Calculated properties

* SnCoRu₂ in P4₂/mmc, tetragonal: PBEsol D_calc 11.08 g/cc, nearest-neighbor distance averaged over all atoms 2.608 angstrom, cell length a 6.109 angstrom, c lattice constant 6.101 angstrom
* In₂TeS in R3̄m, rhombohedral: PET-OMat-S (machine-learned potential) frequency of the lowest Γ-point optical mode (negative values denote imaginary frequencies) 15.58 cm⁻¹
* AgCu₂F₃ in P3̄m1, trigonal: PBEsol largest on-site spin moment 0.153 μB
* GeSi₅ in C2/m, monoclinic, -4.5% [010] uniaxial strain: MACE-MPA-0 (machine-learned potential) average volume per atom 20 Å3/atom
* Ti₂ZrPb₃O₉ in Cm, monoclinic: PBEsol cell length a 10.07 angstrom, b-axis length 5.612 angstrom, c lattice constant 6.969 angstrom, D_calc 8.038 g/cc, nearest-neighbor distance averaged over all atoms 2.015 angstrom, conventional unit cell angle β 92.16 deg
* Al₄CuNi₂Co in Pmmm, orthorhombic, -0.75% [001] uniaxial strain: PBEsol largest Co–ligand distance in the first coordination shell 2.475 angstrom
* Ag₄TeO₅ in P1̄, triclinic: revPBE+D3(BJ) (remark: doubtful: so small a gap may close between the k-points) computed VBM–CBM gap 0.1 eV
* purple plague (AuAl2) in Fm-3m, +0.5% uniaxial strain along [111]: LAK average volume per atom 18 Å3/atom; vs measured: unstrained AuAl2 (Fm-3m): volume 18.00 Å³/atom (diffraction)
* Ga₄N₃P in P4̄3m, cubic: PBE0 computed direct band gap 1.389 eV
* MgCuSe₂ in R3m, rhombohedral: PBE+SOC (remark: doubtful: it includes the strain energy of another functional's geometry) formation energy per atom -0.5 eV per atom
* ScGaLu₂O₆ in P4/mmm, tetragonal, 10 GPa: HSE06 computed direct band gap 4.198 eV
* Ag₃KSe₂ in C2/m, monoclinic, +2.4% biaxial (010) strain at constant perpendicular cell length: PBE (remark: doubtful) density of states N(E) averaged over approximately EF ± 0.4 eV 0.051 states/eV per atom
* BiInCu₆ in Pmm2, orthorhombic, biaxially strained by +1.2% in the (001) plane: PET-OMat-S (machine-learned potential) strain energy per atom 1.456 meV per atom, average in-plane normal stress (+ tensile, − compressive) 1.242 GPa
* Mg4NSbBr2 in I-4m2: PET-OMAD-S (machine-learned potential) average volume per atom 21 Å3/atom
* NiAs-type SnPt in P6₃/mmc, hexagonal: r2SCAN computed VBM–CBM gap 0.0 eV; vs measured: band gap 0 eV (B8_1, a metal, no gap)
* Sc₂Se₂Te, nanosheet, isotropic in-plane strain of +1.2%: PBE+SOC mh* (harmonic average over directions) 0.167 m_0, strain energy per atom 2.339 meV per atom, mean in-plane 2D stress (positive = tensile) 1.107 N/m
* Zn₂PCl in P3m1, trigonal: PBE+D3(BJ) (remark: without LO-TO splitting) highest optical phonon frequency at Γ 355 cm⁻¹
* Cu₅AgNiPt in Pmm2, orthorhombic, -0.75% [001] uniaxial strain: PBEsol average volume per atom 12 Å3/atom
* anatase-type ZrO₂, +2% biaxial (001) strain at constant perpendicular cell length: r2SCAN (remark: without LO-TO splitting) highest optical phonon frequency at Γ 562 cm⁻¹; vs measured: unstrained ZrO2 (monoclinic, P21/c): highest zone-centre phonon 757 cm⁻¹ (highest Raman-active mode, Raman spectroscopy)
* NbKO₃ in Pm3̄m, cubic: SCAN formation energy per atom -2.7 eV per atom; vs measured: NbKO3 (orthorhombic perovskite, Amm2): formation enthalpy -1336 kJ/mol (powder, 298 K, oxide melt solution calorimetry with thermochemical cycle)
* Sn₂ZnMgO₆ in R3, rhombohedral: SevenNet-0 (machine-learned potential) (remark: without LO-TO splitting) highest optical phonon frequency at Γ 585 cm⁻¹
* Li₈SiO₆ in P6₃cm, hexagonal: PBEsol formation energy per atom -2.2 eV per atom
* Zr₃HfC₃N in R3m, rhombohedral: r2SCAN cell length a 3.301 angstrom, c lattice constant 32.27 angstrom, D_calc 8.214 g/cc, nearest-neighbor distance averaged over all atoms 2.307 angstrom, shortest N–neighbor distance in the first coordination shell 2.352 angstrom, largest N–ligand distance in the first coordination shell 2.356 angstrom
* zinc blende ZnTe, +1.5% [110] uniaxial strain: MACE-MPA-0 (machine-learned potential) average volume per atom 30 Å3/atom; vs measured: unstrained ZnTe (F-43m): volume 28.22 Å³/atom (diffraction)